{"formula": "NbS7SeW3", "sg": "P3m1", "case": "+1.5% equibiaxial strain in (0001)", "xc": "rev-vdW-DF2", "DOS within ~0.4 eV of E_F [states/eV per atom]": 0.214, "ΔE vs. the undeformed cell [meV atom⁻¹]": 6.275, "half-trace of the in-plane stress tensor (compression negative) [GPa]": 3.784}
{"formula": "C5Si6Sn", "sg": "P3m1", "case": "external pressure of 0.5 GPa", "xc": "r²SCAN+rVV10", "DOS within ~0.4 eV of E_F [states/eV per atom]": 0.223}
{"formula": "Ge3In2S3Te3", "sg": "R3m", "xc": "DFT-HSE06", "DOS within ~0.4 eV of E_F [states/eV per atom]": 0.168}
{"formula": "I3OP", "sg": "Pmn21", "case": "uniaxial [001] strain of +1.5%", "xc": "rev-vdW-DF2", "cell volume per atom [A^3/atom]": 37.0}
{"formula": "InSb2Zn2", "sg": "I4/mmm", "case": "+2.4% equibiaxial strain in (110)", "xc": "vdW-DF-cx", "DOS within ~0.2 eV of E_F [states/eV per atom]": 0.342, "ΔE vs. the undeformed cell [meV atom⁻¹]": 2.449, "half-trace of the in-plane stress tensor (compression negative) [GPa]": 0.765}
{"formula": "α-B2O3", "sg": "P3121", "case": "+3% uniaxial strain along [0001], other dimensions held", "xc": "HSE06@PBE", "calculated minimum direct band gap [eV]": 8.729}
{"formula": "CoSi3Zr3", "sg": "C2/m", "xc": "PET-OMat-S (machine-learned potential)", "incompressibility [GPa]": 147}
{"formula": "AsGa4PSb2", "sg": "Amm2", "xc": "DFT-HSE06", "calculated bandgap energy [eV]": 0.72}
{"formula": "Al6Cu", "sg": "I4/mmm", "xc": "DFT-r2SCAN", "cell parameter a [Å]": 2.811, "c-axis lattice parameter [Å]": 26.77, "density [g/cm^3]": 3.539, "mean nearest-neighbour (NN) spacing [Å]": 2.712, "shortest bond length from Cu to its first coordination sphere [Å]": 2.589, "distance from copper to the furthest atom in its first coordination sphere [Å]": 2.811}
{"formula": "WO2", "sg": "R3m", "xc": "TM", "calculated bandgap energy [eV]": 1.00}
{"formula": "Al4CoCuTi2", "sg": "R-3m", "xc": "DFT (LDA)", "calculated bandgap energy [eV]": 0.00}
{"formula": "HINa2", "sg": "P4/mmm", "xc": "PBEsol+D3", "reciprocal of the direction-averaged inverse hole effective mass [mₑ]": 1.168, "G_Hill [GPa]": 12.07, "E_VRH [GPa]": 30.26, "elastic stiffness constant C11 [GPa]": 39.56, "elastic stiffness constant C12 [GPa]": 16.01}
{"formula": "Co3CuNi2", "sg": "C2/m", "xc": "SevenNet-0 (machine-learned potential)", "remark": "without LO-TO splitting", "ω_max(Γ) [cm-1]": 253}
{"formula": "MgZn4SSe4", "sg": "I-4m2", "xc": "DFT-PBEsol", "lowest ω_opt(Γ) (< 0 if imaginary) [cm-1]": 45.07}
{"formula": "Ba4IrSe6", "sg": "R-3c", "xc": "HLE17", "DOS within ~0.4 eV of E_F [states/eV per atom]": 0.805}
{"formula": "NaScS2", "sg": "R-3m", "case": "+1.5% uniaxial strain along [11-20]", "xc": "DFT-PBEsol", "remark": "without LO-TO splitting", "ω_max(Γ) [cm-1]": 335}
{"formula": "Ga2LaYZn2", "sg": "P-3m1", "case": "constrained to the SrYZn2Ga2 lattice", "xc": "optB88-vdW", "DOS within ~0.2 eV of E_F [states/eV per atom]": 0.529}
{"formula": "L12 FeNi3", "sg": "Pm-3m", "xc": "PBEsol+SOC", "DOS within ~0.2 eV of E_F [states/eV per atom]": 0.766, "maximum local spin moment [μB]": 2.857, "largest orbital moment magnitude on any atom [μB]": 0.056, "measured": "ordered moment 2.97 μB (for Fe, neutron diffraction)"}
{"formula": "KAg2PCl6", "sg": "R3", "case": "+3% biaxial strain in the (0001) plane, other dimensions held", "xc": "WC", "remark": "doubtful", "reciprocal of the direction-averaged inverse hole effective mass [mₑ]": 2.001}
{"formula": "GaPuRh", "sg": "P-62m", "xc": "DFT-r2SCAN", "remark": "not the ground state", "cell volume per atom [A^3/atom]": 19.1}
{"formula": "Ga2ScSe6Y3", "sg": "Cm", "xc": "HISS", "DOS within ~0.4 eV of E_F [states/eV per atom]": 0.387}
{"formula": "NiO4Y2", "sg": "I4/mmm", "case": "constrained to the La2NiO4 lattice", "xc": "GAM", "calculated bandgap energy [eV]": 0.36}
{"formula": "HfZr2NiSi4", "sg": "Pm", "xc": "DFT-r2SCAN", "DOS within ~0.2 eV of E_F [states/eV per atom]": 0.511}
{"formula": "HfS7SeSn3", "sg": "R3m", "case": "-2.4% equibiaxial strain in (0001)", "xc": "DFT-HSE06", "calculated minimum direct band gap [eV]": 1.471, "reciprocal of the direction-averaged inverse hole effective mass [mₑ]": 0.765, "ΔE vs. the undeformed cell [meV atom⁻¹]": 9.404, "half-trace of the in-plane stress tensor (compression negative) [GPa]": -2.649}
{"formula": "CuNb3Ru4", "sg": "I4/mmm", "xc": "PBEsol+DMFT", "calculated bandgap energy [eV]": 0.00}
{"formula": "Y2Zr2Se3S3", "sg": "Pm", "xc": "r²SCAN+SOC", "heat of formation [eV/atom]": -1.91}
{"formula": "CsIO6Pt", "sg": "P312", "xc": "DFT-PBEsol", "remark": "without LO-TO splitting", "ω_max(Γ) [cm-1]": 640}
{"formula": "Al4SnGeTe2", "sg": "I-4", "case": "+2.4% uniaxial strain along [110]", "xc": "ωB97X", "calculated bandgap energy [eV]": 5.31}
{"formula": "AsCu3Te4", "sg": "I-42m", "case": "under +3% shear between [110] and [001]", "xc": "DFT-HSE06", "DOS within ~0.2 eV of E_F [states/eV per atom]": 0.134}
{"formula": "scheelite calcium tungstate", "case": "+2% equibiaxial strain in (100)", "xc": "PET-OMat-S (machine-learned potential)", "remark": "doubtful: this method may have relaxed the cell to another structure than the given one", "cell volume per atom [A^3/atom]": 13.3, "measured": "unstrained CaWO4 (I41/a): volume 13.04 Å³/atom (298 K, diffraction)"}
{"formula": "BaFeO6Pt", "sg": "P-31c", "xc": "DFT-PBEsol", "DOS within ~0.4 eV of E_F [states/eV per atom]": 0.502, "degree of spin polarisation around E_F [%]": 23.15, "maximum local spin moment [μB]": 1.900}
{"formula": "Cd2Hg2MgTe5", "sg": "Imm2", "case": "+4.5% equibiaxial strain in (001)", "xc": "DFT-HSE06", "cell volume per atom [A^3/atom]": 35.9}